| formula | symmetry | method | bulk modulus K [GPa] | experiment |
|---|---|---|---|---|
| perovskite KZnF3 | Pm-3m | vdW-DF3-opt2 | 79 | bulk modulus 77.6 GPa (from measured elastic constants) |